| Formula | Space group | System | Method | Remark | Result | measured |
|---|---|---|---|---|---|---|
| ordered ZnS0.5Se0.5 | P63mc, hexagonal | - | Stillinger-Weber (force field) | - | V/N 21.4 Å3/atom | - |
| LaCo2F8 | I-42m, tetragonal | - | DFT-r2SCAN | - | net magnetization 0.64 Bohr magnetons per atom | - |
| wurtzite magnesium oxide | P63mc, hexagonal | uniaxially strained by +1.6% along [11-20] | rigid-ion Morse (force field) | - | E_strained − E_unstrained 0.576 meV atom⁻¹; axial stress under uniaxial loading (tensile positive) 0.871 GPa | - |
| L21 Ni2MnGa | - | under biaxial strain of +1% in the (001) plane, other dimensions fixed | PET-OMat-S (machine-learned potential) | - | E_strained − E_unstrained 2.319 meV atom⁻¹; ⟨σ∥⟩ (tension positive) 2.978 GPa | - |
| sillimanite (Al2SiO5) | - | under biaxial strain of +1.6% in the (100) plane, other dimensions fixed | DFT-r2SCAN | - | directional harmonic mean hole mass ⟨1/mh*⟩⁻¹ 2.456 m_0; E_strained − E_unstrained 6.907 meV atom⁻¹; ⟨σ∥⟩ (tension positive) 6.911 GPa | - |
| HfSnS4 | P3m1, trigonal | - | r2SCAN+rVV10 | - | V/N 22.8 Å3/atom | - |
| TiRuIrAl | P4mm, tetragonal | biaxially strained by +2.4% in the (110) plane | DFT-PBEsol | - | lattice parameter a 3.048 Å; unit-cell parameter c 6.126 Å; D_calc 10.75 g/cm^3; mean distance to the closest neighbouring atom 2.588 Å; smallest first-neighbour distance of titanium 2.569 Å; longest Ti–neighbour distance in the first coordination sphere 3.151 Å | - |
| fcc platinum | - | - | DFT-PBEsol | - | average DOS within approximately ±0.2 eV of the Fermi level 1.804 states/eV per atom; mean carrier speed at the Fermi energy 4.308 10⁵ m/s; Hill shear modulus 63.87 GPa; Hill-averaged Young's modulus 178.2 GPa; single-crystal elastic constant C12 251.8 GPa; single-crystal elastic constant C44 76.35 GPa | shear modulus 60.9 GPa (fcc), Young's modulus 165 GPa (298 K), C12 251 GPa (fcc), C44 76.5 GPa (single crystal, 300 K) |
| Zn2In2S5 | - | 2D form | DFT-PBE | doubtful | work function 3.91 eV | - |
| Ba2CaTi3O9 | P-3m1 | - | DFT-PBEsol | - | lowest optical phonon frequency at Γ (imaginary shown as negative) -151.7 cm-1; average high-frequency dielectric constant 6.593; zero-frequency electronic refractive index (directional average) 2.568 | - |
| GaIn2PAs2 | I-4m2, tetragonal | - | DFT (LDA) | doubtful: the gap is so narrow that the bands may be crossed or inverted | theoretical direct gap Eg,dir 0.095 eV | - |
| ordered Cd0.5Zn0.5O | Cm, monoclinic | P1 ordered phase, 54% dissimilar pairs | DFT-r2SCAN | - | heat of formation -1.38 eV per atom | - |
| CdMgCl4 | C2/m | - | HSE06@PBE | - | theoretical direct gap Eg,dir 5.445 eV | - |
| BiSbSeTe2 | Pm, monoclinic | sheared by +1.5% between the [010] and [100] axes | HSE06@PBE | doubtful: the gap is so narrow that the bands may be crossed or inverted | theoretical direct gap Eg,dir 0.146 eV | - |
| GaNiO3 | R-3, rhombohedral | - | DFT-PBEsol | not the ground state | V/N 9.3 Å3/atom | - |
| NaAg3I4 | P-43m, cubic | - | HSE06@PBE | - | theoretical direct gap Eg,dir 2.895 eV | - |
| Ca2AuAgSb4 | P-4m2, tetragonal | - | DFT-PBEsol | - | V/N 24.1 Å3/atom | - |
| Ta2NbAsO10 | Pm | - | DFT-PBE | - | lattice parameter a 3.931 Å; b-axis length 3.801 Å; unit-cell parameter c 12.78 Å; D_calc 5.997 g/cm^3; mean distance to the closest neighbouring atom 1.851 Å; cell angle beta (conventional cell) 90.09 ° | - |
| sodium selenate (Na2SeO4) | Fddd, orthorhombic | uniaxially strained by +2.4% along [001] | LAK | - | theoretical direct gap Eg,dir 4.016 eV | - |
| Ru6Ge2Si | P-6, hexagonal | - | PET-OMat-S (machine-learned potential) | - | heat of formation -0.04 eV per atom | - |
| TiTaNbC3 | P3m1, trigonal | - | MACE-MPA-0 (machine-learned potential) | - | V/N 10.9 Å3/atom | - |
| Sr3HfTi2O9 | P4/mmm, tetragonal | biaxially strained by -0.5% in the (100) plane | SevenNet-0 (machine-learned potential) | - | V/N 12.9 Å3/atom | - |
| Li6CO | P-6m2 | - | MACE-MPA-0 (machine-learned potential) | without LO-TO splitting | top zone-centre optical mode 601 cm-1 | - |
| B2 titanium aluminide | - | - | DFT-PBE | - | heat of formation -0.27 eV per atom | TiAl (P4/mmm): formation enthalpy -72.7 kJ/mol |